{"formula": "Ba10CaLa", "sg": "I4/mmm", "case": "+1% (100) biaxial strain", "xc": "GGA-PBEsol", "lowest optical phonon at the zone centre (negative if imaginary) [cm⁻¹]": 26.32}
{"formula": "Se3SiTl2", "sg": "P-1", "expt.": "a = 6.875, b = 6.866, c = 8.731 Å (X-ray diffraction, on the paper's own axes), density = 6.49 g/cm³ (triclinic, X-ray density)", "xc": "r²SCAN", "lattice constant a [Å]": 6.983, "lattice constant b [Å]": 6.990, "lattice constant c [Å]": 8.785, "density [g/cm³]": 6.209, "mean distance to the nearest neighbour [Å]": 2.551, "mean distance from Tl to its 8 nearest neighbours [Å]": 3.523}